zinc-blende GaN in F-43m, cubic, -2.4% (110) biaxial strain; GW (G₀W₀@PBE); calculated direct band gap: 3.026 eV; vs observed: unstrained GaN (zincblende, F-43m): band gap 3.27 eV (direct)
AlGaSbAs in Pmm2; WC (remark: doubtful: the gap is so narrow that the bands may be crossed or inverted); calculated direct band gap: 0.261 eV
CrO9TeW in P3m1, trigonal, using the WTeMoO9 cell parameters; LAK (remark: doubtful: the gap is so narrow that the bands may be crossed or inverted); calculated direct band gap: 0.133 eV
GaAl2N3 in P-3m1, +1.2% biaxial strain in the (10-10) plane; GW (G₀W₀@PBEsol); calculated direct band gap: 5.272 eV; vs observed: GaAl2N3 (alloy, P63mc): band gap 4.87 eV (film, optical transmittance and reflectance)